Simulation summary

Bi2NiO6 (P42/mnm, No. 136), temperature: 300 by Boltzmann equation in the hybrid HSE06 (remark: without scattering by spins) => HSE06-BTE ⟨κl⟩ at 300 K 12.68 W m⁻¹ K⁻¹, smallest eigenvalue of κ_lat (HSE06, phonon BTE, T = 300 K) 12.12 W m⁻¹ K⁻¹, anisotropy factor κ_lat(max)/κ_lat(min) at T = 300 K from the BTE with the HSE06 hybrid functional 1.14
Ir2SnSb (Pmc21) by r2SCAN+rVV10 => shear modulus G 68 GPa, Young's modulus E 177 GPa
CaTi(BO3)2 (R-3, No. 148) by r2SCAN with the gap of HSE06, with independent particles => extinction coefficient k of the film at 532 nm 0.00, thin-film refractive index (n) at λ = 532 nm 1.93
zirconium molybdate (C2/c, No. 15) by HSE06 hybrid DFT => theoretical Eg^dir 4.45 eV, theoretical energy gap including spin-orbit interaction 4.35 eV
TaNb2Au (Cmmm, No. 65) by r2SCAN meta-GGA => intermediate-to-maximum principal plasma frequency ratio 0.95, planar-surface αs 34 %, visible light transmission (VLT) at 10 nm film thickness 21 %, plasmonic quality factor −ε1/ε2 at 633 nm 0.43, reflectance (633 nm) 65 %, reflectance difference between polarizations at 633 nm 4 points
copper(I) dicyanamide (Cmcm, No. 63) by rev-vdW-DF2 => density 2.64 g/cm3, signed distance to the hull of all other phases (positive above) 336 meV per atom
Ti5Mo3 (R-3m, No. 166) by r2SCAN, from the optical spectrum => Drude plasma energy ħω_p 3.62 eV
CsGaS2-mC16, temperature: 600, carriers: electrons, doping: 19 by AMSET, without screening, in r2SCAN with spin-orbit coupling => μn at 600 K from AMSET 2 cm²/(V s), AMSET-predicted Seebeck coefficient α at 600 K for 10¹⁹ cm⁻³ electron doping -494 μV K⁻¹, peak n-type thermoelectric power factor S²σ at 600 K from AMSET 4.1 μW/(cm K²)
Co3O4 (Fd-3m) by r2SCAN meta-GGA => shear modulus G 90 GPa, Young's modulus E 238 GPa; vs measured: shear modulus 83.7 GPa (polycrystal, 295 K, resonant ultrasound spectroscopy), Young's modulus 219 GPa (polycrystal, 295 K, resonant ultrasound spectroscopy)
CaFe3O5 (Cmcm, No. 63) by r2SCAN meta-GGA => formation energy -2.0 eV/atom
Ca2HfO4 (Pbca, No. 61) by PBE0 => theoretical Eg^dir 6.93 eV, density 5.56 g/cm3, signed distance to the hull of all other phases (positive above) 29 meV per atom
gadolinium titanium tantalate (P312, No. 149) by r2SCAN meta-GGA => formation energy -3.4 eV/atom
YRh4Ge2 (Pnma, No. 62) by r2SCAN meta-GGA => magnetization M 0.0 μB/atom
ZnInAsTe (R3m, No. 160) by evGW0 => theoretical E_gap 1.2 eV
LiGaTeS (I212121) by AMSET without the carriers' screening of phonons (r2SCAN's bands fitted to HSE06's, with spin-orbit coupling) => μn at 600 K from AMSET 31 cm²/(V s), peak n-type thermoelectric power factor S²σ at 600 K from AMSET 7.7 μW/(cm K²), AMSET-predicted Seebeck coefficient α at 600 K for 10¹⁹ cm⁻³ electron doping -308 μV K⁻¹, maximum figure of merit zT under electron doping at 600 K using an assumed lattice thermal conductivity 0.33, μe (AMSET, 600 K, second-best axis) 29 cm²/(V s), inverse electron lifetime due to polar phonons in the impurity-free crystal at 600 K 116.8 per ps
ScMg2Ge2 (P-3m1) by r2SCAN meta-GGA => spin polarization of the current (negative for minority spin) 0.00 %, smallest principal plasma frequency 4.34 eV, largest principal plasma frequency 4.70 eV, ρ × λ 17.3 10⁻¹⁶ Ω m², ρ0λ along the optimal transport axis 16.2 10⁻¹⁶ Ω m², (ρλ)_max (worst axis) 18.0 10⁻¹⁶ Ω m²
AlGeTe3 (R-3, No. 148) by r2SCAN, of the electrons alone, at long wavelengths => linear birefringence 1.014, refr. index 3.249
Mg2HgZn2Se5 (I-4m2) by phonons at Γ and the response to a field (r2SCAN+rVV10) => static permittivity entered in the AMSET transport calculation 10.6, effective polar phonon frequency in energy units 17 meV
BaIn2Sb4 (Pnma, No. 62) by HSE06 with spin-orbit coupling where it matters, at 300 K => HSE06 electron DOS mass 0.53 m₀
orthorhombic LaInO3 (Pnma) by r2SCAN meta-GGA => BTE-calculated LTC along the a axis at 300 K using r2SCAN 3.94 W m⁻¹ K⁻¹, lattice thermal conductivity along the b axis at 300 K (BTE, r2SCAN) 3.87 W m⁻¹ K⁻¹, c-axis lattice thermal conductivity at 300 K from the Boltzmann transport equation with r2SCAN 3.92 W m⁻¹ K⁻¹, phonon mean-free-path at a normalised accumulated thermal conductivity of 0.5 at 300 K (Peierls–Boltzmann equation, r²SCAN) 37.1 nm, isotopically pure average lattice thermal conductivity at 300 K (r2SCAN, BTE) 3.92 W m⁻¹ K⁻¹, τ_4ph⁻¹/τ_tot⁻¹ for heat-carrying modes (r2SCAN-BTE, T = 300 K) 12.2 %
ScAlN2 (Pmc21, No. 26) by Boltzmann equation in the hybrid HSE06 => off-diagonal share of the lattice thermal conductivity at 300 K in an HSE06 BTE calculation 0.00 %, anisotropy factor κ_lat(max)/κ_lat(min) at T = 300 K from the BTE with the HSE06 hybrid functional 1.53, smallest eigenvalue of κ_lat (HSE06, phonon BTE, T = 300 K) 40.25 W m⁻¹ K⁻¹, avg. phonon linewidth/frequency (300 K, BTE, HSE06) 0.60 %, κl,avg (HSE06, T = 300 K) 53.5 W m⁻¹ K⁻¹
Zn3MnS4 (I-42m, No. 121) by r2SCAN meta-GGA => shear modulus G 30 GPa, Young's modulus E 78 GPa
CsCd4As3 (P4/mmm, No. 123), (001)-oriented surface by r2SCAN meta-GGA => ionization energy 2.0 eV
TiFeAs (P-62m) by r2SCAN meta-GGA => maximum local magnetic moment 2.19 Bohr magnetons, μ0M 0.00 T, absolute spin polarisation at the Fermi level 0.00 %, FM stabilisation energy against the most favourable competing order -85 meV per magnetic atom
CuFeGa4O8 (I-4m2, No. 119) by r2SCAN+U (remark: the magnetic order is undecided) => magnetization M 0.4 μB/atom
SrCaTi2O6 (Pmc21, No. 26) by HSE06 hybrid DFT => magnetization M 0.0 μB/atom
ScAl3N4 (Cm, No. 8), (010)-oriented surface by r2SCAN meta-GGA => ionization energy 5.0 eV
beta-Ga2O3 (C2/m) by HSE06 hybrid DFT => theoretical E_gap 4.2 eV; vs measured: band gap 4.6 eV (beta, monoclinic, powder, 300 K, diffuse reflectance)
germanium diselenide (Pa-3, No. 205) by r2SCAN meta-GGA => formation energy 0.1 eV/atom; vs measured: GeSe2 (P21/c): formation enthalpy -0.353 eV per atom (by combustion calorimetry in fluorine)
Ba4Au3Ga (Pmm2) by r2SCAN meta-GGA => magnetization M 0.0 μB/atom
ZnBeO2 (Pna21, No. 33), temperature: 300 by HSE06 hybrid DFT => HSE06 lattice thermal conductivity κ_lat in the c direction at 300 K from the phonon Boltzmann equation 23.92 W m⁻¹ K⁻¹
Ga2GeO5 (Pnnm, No. 58) by r2SCAN meta-GGA => BTE-calculated LTC along the a axis at 300 K using r2SCAN 2.51 W m⁻¹ K⁻¹, lattice thermal conductivity along the b axis at 300 K (BTE, r2SCAN) 3.41 W m⁻¹ K⁻¹, c-axis lattice thermal conductivity at 300 K from the Boltzmann transport equation with r2SCAN 3.64 W m⁻¹ K⁻¹, phonon mean-free-path at a normalised accumulated thermal conductivity of 0.5 at 300 K (Peierls–Boltzmann equation, r²SCAN) 12.3 nm, isotopically pure average lattice thermal conductivity at 300 K (r2SCAN, BTE) 3.23 W m⁻¹ K⁻¹, τ_4ph⁻¹/τ_tot⁻¹ for heat-carrying modes (r2SCAN-BTE, T = 300 K) 18.0 %